Crystal & Symmetry & System & Theory & Mean atomic volume [Å³ per atom] & lab value \\
\hline
AgSbTe2 & Fd-3m & - & GGA-PBE & 28.6 & AgSbTe2 (P4/mmm): volume = 27.91 Å³/atom (293 K, diffraction) \\
orthorhombic CoCuF$_6$ & Imma & - & r2SCAN+U & 15.8 & - \\
K3I2BrF10 & Cmmm & - & GGA-PBE & 28.7 & - \\
rutile-type YbBr$_2$ & - & - & r²SCAN & 33.6 & YbBr2 (Pnnm): volume = 33.46 Å³/atom (diffraction) \\
tetragonal Ir$_6$Mn$_6$Ta & I4/mmm & - & r²SCAN & 14.1 & - \\
NH4I7 & R3m & - & r²SCAN & 52.5 & - \\
Lu4Ta2O11 & Cm & - & r²SCAN & 12.0 & - \\
orthorhombic GeTa$_3$Te$_6$ & Cmc2$_1$ & - & GGA-PBE & 29.0 & - \\
tetragonal In$_3$Zr & I4/mmm & - & r²SCAN & 22.3 & - \\
perovskite MnTlF$_3$ & - & - & r²SCAN & 15.1 & - \\
orthorhombic Os$_2$ScB$_2$ & Fddd & - & r²SCAN & 13.7 & - \\
orthorhombic PaNTe & Pmmn & - & r2SCAN+rVV10 & 26.1 & - \\
triclinic Al$_2$Ag$_6$Ge$_2$O$_9$ & P1 & - & r²SCAN & 14.7 & - \\
YCo3 & R-3m & - & GGA-PBE & 14.6 & volume = 14.79 Å³/atom (diffraction) \\
monoclinic TaNiO$_4$ & P2 & - & r²SCAN & 10.3 & - \\
monoclinic Ni$_2$Na$_3$SbO$_6$ & C2/m & - & r²SCAN & 10.8 & - \\
TlYCo2O6 & P21/m & - & r2SCAN+U & 10.3 & - \\
cubic ordered Cs$_{0.75}$Rb$_{0.25}$Br & Im-3m & - & HSEsol & 37.4 & - \\
CeNi5SnSi2 & Cmcm & - & r²SCAN & 14.9 & - \\
NbVMoO8 & P1 & - & r²SCAN & 13.5 & - \\
AgBiSCl2 & Cmcm & - & HSEsol & 23.5 & volume = 24.02 Å³/atom (diffraction) \\
cubic PtNa$_2$Cl$_6$ & Fm-3m & - & r2SCAN+rVV10 & 23.7 & - \\
tetragonal In$_2$Pt$_2$Rb & I4/mmm & no spin & r²SCAN & 24.4 & - \\
orthorhombic TiCa$_2$O$_4$ & Pnma & - & r2SCANh & 14.7 & - \\